{"compound": "digallium pentatelluride (Ga2Te5)", "space_group": "I4/m", "system": "substitutional Cd impurity at the Te site (4-fold site), sublattice concentration 1/20", "method": "HSEsol", "computed widest gap near the Fermi level [eV]": 1.499, "computed gap between filled and empty levels [eV]": 1.499, "measured": "Ga2Te5 (I4/m): smallest direct gap 1.36 eV (film, optical absorption corrected for scattering)"}